Computed values

| Crystal | Space group | System | Functional | Remark | Calculated min. direct gap [eV] | measured |
|---|---|---|---|---|---|---|
| AgFSeSr | P4/nmm | (100) facet, d$_{slab}$ = 8.4 Å | HSE06@PBE | - | 1.669 | - |
| AlN$_{4}$Sc$_{3}$ | R-3m | (11-20) facet, d$_{slab}$ = 6.2 Å | GGA-PBEsol | - | 1.391 | - |
| Br$_{2}$I$_{2}$InLi | P2/m | - | HSE06@PBE | - | 2.549 | - |
| GeI$_{2}$LaY | R3m | - | GGA-PBE | - | 0.402 | - |
| orpiment (diarsenic trisulfide) | - | - | HSE06@PBE | - | 2.946 | As2S3 (phase not stated): smallest direct gap 2.9 eV (single crystal, 10 K, strong direct-transition edge, optical absorption) |
| Ba$_{2}$YNbO$_{6}$ (barium yttrium niobate) | Fm-3m | (110) facet, d$_{slab}$ = 5.9 Å | r²SCAN | - | 2.787 | bulk Ba2YNbO6 (Fm-3m): band gap 3.8 eV (powder, diffuse reflectance) |
| TiS2 | I-42d | (110) surface, 7.6 Å film | GGA-PBEsol | doubtful: the cells may differ in a second way, such as a distortion that only some of them made, so their differences needn't come from the stated change | 1.047 | - |
| BiSbS3 | Cm | - | HSE06@PBE | - | 1.602 | - |